Simulation summary

With r2SCAN+rVV10, we obtain for TlAlTe2 (I4/mcm) a magnetization M of 0.00 μB/atom.

Calculations on MgAl2O(BO3)2 (R-3c) with HSE06, of the electrons alone, at long wavelengths yield an optical index n of 1.540 and an optical anisotropy Δn of 0.070.

With r2SCAN, we obtain for CsLiGeF6 (Imma) a ρ of 4.07 g/cm^3, a decomposition energy (negative if stable) of 118 meV/atom and an atomization energy per atom of 4.14 eV/atom.

Calculations on WMnCo6 (P-6m2) with r2SCAN yield a formation enthalpy of 0.14 eV/atom.

Calculations on CsNiO2 (C2/m) with r2SCAN+U yield a mean atomic volume of 21.9 Å³/atom.

With r2SCAN+U, we obtain for KCr(CO3)2 (R-3) a formation enthalpy of -1.92 eV/atom.

Calculations on Ba3W2Mo2O12 (P-4m2) with r2SCAN+U yield a magnetization M of 0.00 μB/atom.

Calculations on AgCuCl2 (R-3m) with r2SCAN yield a mean atomic volume of 24.9 Å³/atom.

Calculations on Na11Pt2Au7 (Cm) with PBEsol yield a mean atomic volume of 20.6 Å³/atom.

With r2SCAN+rVV10, we obtain for MoCl3 (R-3) a largest site-resolved magnetic moment of 1.94 Bohr magnetons and a saturation magnetic polarisation Js of 0.00 T.

With HSE06, we obtain for KLaNbMoO6 (C2/m) a magnetization M of 0.00 μB/atom.

In the lab, CsPbBr3 (Pnma) shows a volume of 39.83 Å³/atom (diffraction). Calculations on CsPbBr3 (Cmcm) with HSEsol yield a mean atomic volume of 37.4 Å³/atom.

With r2SCAN, we obtain for hexagonal CsMnF3 a mean atomic volume of 16.9 Å³/atom.

With r2SCAN, we obtain for LuHfNi4 (F-43m) a magnetization M of 0.00 μB/atom.

Calculations on Pd3Pb2As (Cmc21) with r2SCAN yield a magnetization M of 0.00 μB/atom.

Calculations on natroxalate (Na2C2O4) with r2SCAN yield a ρ of 2.39 g/cm^3, a decomposition energy (negative if stable) of 18 meV/atom and an atomization energy per atom of 5.24 eV/atom.

With r2SCAN, we obtain for URu2Pt (P4/mmm) a magnetization M of 0.00 μB/atom.

Calculations on EuGeN (P4/nmm) with r2SCAN yield a magnetization M of 2.24 μB/atom.

Calculations on Ba3Rh2O7 (I4/mmm) with r2SCAN (remark: the magnetic order is undecided) yield a largest site-resolved magnetic moment of 0.56 Bohr magnetons, a saturation magnetic polarisation Js of 0.00 T, a magnitude of the spin polarization at the Fermi level of 0.0 % and an energy gain of the FM state over the most stable alternative spin configuration of -3 meV per magnetic atom.

Calculations on betaII-Li2FeSiO4 with r2SCAN+U yield a largest site-resolved magnetic moment of 3.34 Bohr magnetons, a saturation magnetic polarisation Js of 0.00 T and an energy gain of the FM state over the most stable alternative spin configuration of -4 meV per magnetic atom.

In the lab, MnAl2O4 (Fd-3m) shows a bulk modulus of 200 GPa (single crystal, Brillouin scattering). Calculations on MnAl2O4 spinel (Fd-3m) with r2SCAN yield a bulk modulus B of 200 GPa.

Calculations on cubic Na3Bi with r2SCAN+rVV10 yield a bulk modulus B of 22 GPa.

Calculations on Sc2FeRh4AlB2 (P4/mbm) with r2SCAN yield a mean atomic volume of 12.6 Å³/atom.

With r2SCAN, we obtain for Hf5Zr4C (P63/mmc) a ρ of 9.99 g/cm^3 and an electronic density of states at the Fermi level N(EF) of 1.16 per eV per atom.

Calculations on EuICl (Pnma) with r2SCAN+rVV10 yield a ρ of 5.90 g/cm^3, a decomposition energy (negative if stable) of -36 meV/atom and an atomization energy per atom of 4.10 eV/atom.

Calculations on Al2HfO5 (Cmcm) with PBE yield a ρ of 5.70 g/cm^3, a decomposition energy (negative if stable) of 66 meV/atom and an atomization energy per atom of 6.71 eV/atom.

With r2SCAN, we obtain for LaRh2P2 (P4/nmm) a formation enthalpy of -1.23 eV/atom.

As measured, Fe3Ga (Pm-3m) has a volume of 12.45 Å³/atom (diffraction). With r2SCAN, we obtain for L12 Fe3Ga a mean atomic volume of 12.1 Å³/atom.

With GW (G0W0@HSE06), we obtain for CsRbSn2O3 (R-3m) (start: HSE06) a calculated bandgap energy of 2.67 eV.

Experimentally, KCd4As3 (R-3m) has a volume of 25.91 Å³/atom (200 K, diffraction). Calculations on KCd4As3 (R-3m) with r2SCAN+rVV10 yield a mean atomic volume of 25.8 Å³/atom.

Experiment gives ZrNi3 (P63/mmc) a volume of 13.27 Å³/atom (diffraction). Calculations on ZrNi3 (R-3m) with PBE yield a mean atomic volume of 13.2 Å³/atom.

With r2SCAN, we obtain for BaMnCuAs2 (I-4m2) a magnetization M of 0.80 μB/atom.